Simulation summary

We ran r2SCAN on tetragonal Ni2Si2Zr (space group I4/mmm) (at p = 10 GPa) and found that its V/N is 13 Å³ per atom. Measurements on Ni2Si2Zr (I4/mmm) at ambient pressure find a volume of 13.61 Å³/atom (diffraction).